Computed values

r2SCAN+rVV10 predicts that AlGa$_3$In$_2$Sb$_6$ (P3m1) has an atomic volume of 30.6 Å³/atom.

LDA gives NaAsF6 (Fm-3m) an atomic volume of 15.3 Å³/atom.

PBEsol predicts that As$_2$O$_5$ (Fdd2) ((100) biaxial strain, ε = +1.2%) has a longest As bond length in the first coordination shell of 1.780 Å and a strain component in the direction normal to (100) of -0.900 %.

GW (G₀W₀@PBE) predicts that ordered AlAs$_{0.5}$Sb$_{0.5}$ (P3m1) ((0001) biaxial strain, ε = -1%) has a calculated electronic band gap of 0.94 eV.

PBEsol predicts that Co$_2$Ni$_3$Si$_{10}$ (Immm) (uniaxial ε_[010] = +2.4%, ε$_⊥$ = 0) (remark: doubtful) has a strain energy of 5.569 meV/atom.

PBEsol predicts that rutile F$_2$Ni ((001) biaxial strain, ε = +1.6%) has a cell parameter a of 4.708 Å, a cell length c of 2.995 Å, a mass per unit volume of 4.837 g/cc, an average nearest-neighbor distance of 1.996 Å, a shortest bond length from F to its first coordination sphere of 1.996 Å and a longest F bond length in the first coordination shell of 2.009 Å. In the lab, unstrained F2Ni (tetragonal, P42/mnm) shows a = 4.651, c = 3.084 Å and a density of 4.7 g/cm³.

PBEsol predicts that Cu$_6$MoNb (P$\bar{6}$m2) (P = 8 GPa) has an atomic volume of 12.3 Å³/atom.

PBEsol gives NbP$_2$Ti (P$\bar{6}$m2) (P = 6 GPa) a calculated electronic band gap of 0.00 eV.

PBE predicts that ordered Hf$_{0.4}$Zr$_{0.6}$N (C2/m) has a calculated electronic band gap of 0.00 eV.

HSE06@PBE gives rock-salt MgS (Fm$\bar{3}$m) a calculated E$_g$^dir of 4.970 eV.

PBE gives W4Mo3N7 (P-6m2) (P-6m2 order with 7% unlike pairs) (remark: doubtful: it includes the strain energy of another functional's geometry) a heat of formation of -0.19 eV atom⁻¹.

PBE predicts that CsCl-type YZn has an elastic Debye temperature θ$_D$ of 283.2 K. Measurements on it find a Debye temperature of 307 K (from the elastic constants, on a single crystal).

PBE+D3(BJ) gives ordered ZnSe$_{0.5}$Te$_{0.5}$ (Pmc2$_1$) an atomic volume of 25.7 Å³/atom.

MACE-MPA-0 (machine-learned potential) gives ordered W$_{0.5}$Mo$_{0.5}$O$_3$ (P4mm) (uniaxial strain ε = +1.6% along [100]) a lowest zone-center optical phonon frequency (negative if imaginary) of -139.2 1/cm.

PBE+D3(BJ) gives Al$_2$B$_3$GaN$_6$ (Cm) (uniaxial strain ε = -0.75% along [010]) a m$_e$* of 0.58 m_e.

PBE+U predicts that pyrochlore Gd$_2$Hf$_2$O$_7$ has a maximum atom-resolved spin moment of 6.840 μ_B.

LDA predicts that ordered Si$_{0.5}$Ge$_{0.25}$Sn$_{0.25}$ (P$\bar{4}$m2) ((001) biaxial strain, ε = +1%) has a strain energy of 1.787 meV/atom and a half-trace of the in-plane stress tensor (compression negative) of 1.218 GPa.

PBE+D2 predicts that NbScSi$_2$ (Amm2) has a DOS near E$_F$ (about ±0.2 eV) of 0.708 states/eV per atom and an average Fermi velocity of 3.250 10⁵ m/s.

r2SCAN predicts that Co$_{11}$LiO$_{17}$ (R3m) has a total magnetic moment per atom of 0.21 μB/atom.

PBEsol predicts that rutile GeO$_2$ has a cell parameter a of 4.424 Å, a cell length c of 2.884 Å, a mass per unit volume of 6.158 g/cc, an average nearest-neighbor distance of 1.883 Å, a shortest bond length from Ge to its first coordination sphere of 1.883 Å and a longest Ge bond length in the first coordination shell of 1.917 Å. As measured, it has a = 4.396 Å (298 K, X-ray powder diffraction) and a density of 6.286 g/cm³ (rutile, 293 K, X-ray).

LDA gives alpha-Mn$_3$O$_4$ (remark: not the ground state; doubtful: it relaxed to a cell whose proportions differ from the given one's by over 8%) a DOS near E$_F$ (about ±0.4 eV) of 0.554 states/eV per atom, a spin polarization P close to the Fermi level of -78.44 % and a maximum atom-resolved spin moment of 3.370 μ_B. In the lab, it shows an ordered moment of 4.34 μB (hausmannite, for Mn, 4.7 K, tetrahedral A site).

PBEsol predicts that TiSi3O8 (Immm) has a m$_e$* of 1.47 m_e.

PBEsol predicts that C$_2$VZr (P4/mmm) has a compression modulus of 259 GPa.

PBE+rVV10L gives B2 W$_{0.5}$Mo$_{0.5}$ ((001) biaxial strain, ε = +0.75%) a DOS near E$_F$ (about ±0.2 eV) of 0.525 states/eV per atom, a strain energy of 2.889 meV/atom and a half-trace of the in-plane stress tensor (compression negative) of 3.997 GPa.